AgAlSSe (space group R3m) | DFT-LDA | mean atomic volume 22.3 Å³ per atom
MgInAlO₄ (space group No. 160), uniaxial strain ε = -2.4% along [0001] | SevenNet-l3i5 (machine-learned potential) | mean atomic volume 11.4 Å³ per atom
PdNi₃ (space group No. 123), uniaxial strain ε = -1.2% along [110] | DFT (PBE) | mean atomic volume 12.1 Å³ per atom
Sn₂GeSi (space group No. 160) | PET-MAD-S 1.6 (machine-learned potential) | mean atomic volume 28.2 Å³ per atom
Cs3CoBr5 (space group I4/mcm), -1% biaxial strain in the (001) plane | SevenNet-0 (machine-learned potential) | mean atomic volume 41.1 Å³ per atom [observed: unstrained Cs3CoBr5 (I4/mcm): volume 37.39 Å³/atom (diffraction)]
Ni₇Si₄ (space group No. 187) | DFT (PBEsol) | mean atomic volume 11.1 Å³ per atom
Mg₂SSe (space group No. 156), at a pressure of 4 GPa | PET-OMAD-S (machine-learned potential) | mean atomic volume 22.7 Å³ per atom
CoCu (space group No. 194), biaxial ε∥ = +1.5%, (0001) plane | DFT (PBEsol) | mean atomic volume 11.2 Å³ per atom
InGaN2 (space group Pmmn) | GFN1-xTB (tight binding) | mean atomic volume 14.5 Å³ per atom
Na2Li3F5 (space group I4/mmm) | PET-MAD-S 1.6 (machine-learned potential) | mean atomic volume 10.0 Å³ per atom
KBiHfTiO₆ (space group No. 216) | MACE-MPA-0+D3(BJ) (machine-learned potential) | mean atomic volume 12.8 Å³ per atom
MgCdZn2O4 (space group Pm) | DFT (PBEsol) | mean atomic volume 12.9 Å³ per atom
beta-InSe (space group No. 194) | PBE+D3 | mean atomic volume 30.3 Å³ per atom
NaCl-type AgCl, uniaxial strain ε = +0.75% along [110] | PBEsol+D3 | mean atomic volume 19.6 Å³ per atom [observed: unstrained AgCl (Fm-3m): volume 21.33 Å³/atom (diffraction)]
GaP (space group No. 166), biaxial ε∥ = -1%, (11-20) plane | GFN1-xTB (tight binding) | mean atomic volume 23.3 Å³ per atom [observed: unstrained GaP (F-43m): volume 20.24 Å³/atom (diffraction)]
MgZn₃O₄ (space group No. 25) | DFT (PBEsol) | mean atomic volume 11.8 Å³ per atom
La₄B₂N₅ (space group No. 12) | DFT (PBE) | mean atomic volume 15.2 Å³ per atom
Pb₂SnNb₃O₉ (space group No. 164) | DFT (PBEsol) | mean atomic volume 13.1 Å³ per atom
GaAlN₂ (space group No. 156) | DFT (PBE) | mean atomic volume 11.2 Å³ per atom
MgCd₃Zn₃O₇ (space group No. 8), uniaxial strain ε = -0.8% along [001] | DFT (PBE) | mean atomic volume 14.1 Å³ per atom
WMoO₆ (space group No. 123) | PBEsol+U | mean atomic volume 13.7 Å³ per atom
Cu2MnGaSe4 (space group I-4), +0.5% uniaxial strain along [001] | MACE-MPA-0 (machine-learned potential) | mean atomic volume 22.8 Å³ per atom
Pt₃Zn₃In₂ (space group No. 25) | PET-OMAD-S (machine-learned potential) | mean atomic volume 16.1 Å³ per atom
AgLiSb2Cl12 (space group R-3m), at 5 GPa | PET-MAD-S 1.6 (machine-learned potential) | mean atomic volume 27.6 Å³ per atom